Crystal & Symmetry & System & Method & Remark & Result & measured \\
\hline
Co$_2$CuNi$_2$Al$_5$ & Amm2 & - & MS1 & doubtful: it includes the strain energy of another functional's geometry & formation energy -0.60 eV/atom & - \\
CsKLaBiS$_4$ & P2/m & lattice fixed to that of CsKLaBiSe$_4$ & hybrid DFT (HSE06) & - & computed smallest direct gap 2.667 eV & - \\
Cs2InCl5 & P4/mmm & -1% uniaxial strain along [100] & MN12-SX & - & computed band gap 3.80 eV & - \\
NiAgPd$_2$Al$_2$ & P3m1 & - & hybrid DFT (HSE06) & - & density of states within about 0.2 eV of the Fermi level 0.320 states/eV per atom & - \\
MgCd$_2$Te$_3$ & P3m1 & - & DFT (PBEsol) & - & volume 33.9 Å³/atom & - \\
tin disulfide & P-6m2 & - & rev-vdW-DF2 & - & volume 25.8 Å³/atom & - \\
bismuth diselenide & C2/m & -3.6% uniaxial deformation along [010], cell otherwise fixed & rev-vdW-DF2 & - & computed smallest direct gap 0.594 eV & - \\
Sr$_2$CuF$_6$ & Cmce & - & hybrid DFT (HSE06) & - & computed band gap 5.51 eV & - \\
L10 AuCu & P4/mmm & +0.8% uniaxial strain along [110] & WC & - & density of states within about 0.2 eV of the Fermi level 0.305 states/eV per atom; energy relative to the unstrained cell 0.192 meV/atom; uniaxial stress, positive in tension 0.644 GPa & - \\
TaGeNi$_{12}$Ga$_2$ & I4/mmm & (001) in-plane biaxial strain of -3% & DFT (r2SCAN) & - & density of states within about 0.4 eV of the Fermi level 0.714 states/eV per atom; energy relative to the unstrained cell 15.87 meV/atom; mean in-plane stress, positive in tension -8.262 GPa & - \\
CrCu$_3$Te$_4$ & P-43m & - & DFT (PBEsol) & - & computed band gap 0.00 eV & - \\
MnN2Se2 & P-3m1 & - & vdW-DF-cx & - & magnetic moment 0.56 μB/atom & - \\
Hf$_6$RuTeSe & P-6 & - & PBEsol+DMFT & - & largest lasting moment of a d shell in the paramagnet 0.000 μB; largest instantaneous moment of a d shell 1.497 μB; mass enhancement of the quasiparticles 1.011 & - \\
C$_9$H$_5$N & P-1 & (001) in-plane biaxial strain of +0.75% & r²SCAN+D3(BJ) & - & volume 10.9 Å³/atom & unstrained C9H5N (P-1): volume 11.57 Å³/atom (173 K, diffraction) \\
Hf$_3$Pt$_2$NiGe$_3$ & P3m1 & - & PET-OMat-S+D3(BJ) (machine-learned potential) & without LO-TO splitting & highest zone-center phonon 255 cm-1 & - \\
Ge$_6$Si$_3$C & R3m & - & LAK & - & density of states within about 0.2 eV of the Fermi level 0.048 states/eV per atom & - \\
C$_7$H$_4$Br$_2$Se & P2$_1$/m & - & rVV10 & doubtful & hole mass (harmonic mean over directions) 2.502 m_e & - \\
Ir$_2$HgGa & P4$_2$/mmc & - & AM05 & doubtful: it includes the strain energy of another functional's geometry & formation energy 0.14 eV/atom & - \\
CdHg$_3$MgTe$_5$ & R3m & - & hybrid DFT (HSE06) & - & computed band gap 0.53 eV & - \\
BeHg$_2$Se$_2$Te & P3m1 & - & DFT (r2SCAN) & - & formation energy -0.33 eV/atom & - \\
UNi2Ge2 & I4/mmm & +3% biaxial strain in the (100) plane & SCAN+rVV10 & - & density of states within about 0.4 eV of the Fermi level 1.644 states/eV per atom; largest spin moment on one atom 2.252 μB & - \\
Pb2FeMoO6 & I4/m, #87 & - & DFT (r2SCAN) & - & volume 12.5 Å³/atom & - \\
CaPtN & P4$_2$/mmc & - & DFT (PBEsol) & - & formation energy -0.80 eV/atom & - \\
BaSrPt$_2$Al$_3$ & Cm & - & DFT (PBEsol) & - & density of states within about 0.2 eV of the Fermi level 0.475 states/eV per atom & - \\
Cs2AuIrCl6 & Fm-3m & - & AM05 & - & density of states within about 0.2 eV of the Fermi level 0.967 states/eV per atom & - \\
Cs2BaO2 & P-1 & - & r²SCAN0 & - & computed band gap 3.23 eV & - \\
Ba4Hf3RuO12 & P4/mmm & - & DFT (r2SCAN) & - & volume 14.1 Å³/atom & - \\
Sr$_2$CaMgCu$_4$As$_4$ & C2/m & - & BEEF-vdW & doubtful: it includes the strain energy of another functional's geometry & formation energy -0.66 eV/atom & - \\
AuAg$_4$CuSn$_4$ & Pm & (001) in-plane biaxial strain of +2% & DFT (r2SCAN) & doubtful & density of states within about 0.2 eV of the Fermi level 0.298 states/eV per atom & - \\
FePd3Pt5 & Imm2 & spins ferromagnetic & DFT (r2SCAN) & - & volume 14.9 Å³/atom & - \\
K$_2$TiBr$_4$I$_2$ & C2/m & - & DFT (r2SCAN) & doubtful & electron effective mass 2.08 m_e & - \\
boron phosphide & P6$_3$/mmc & (0001) plane strained biaxially by +1.5%, remaining dimensions unchanged & r²SCAN+rVV10 & - & hole mass (harmonic mean over directions) 0.379 m_e; energy relative to the unstrained cell 11.45 meV/atom; mean in-plane stress, positive in tension 6.851 GPa & - \\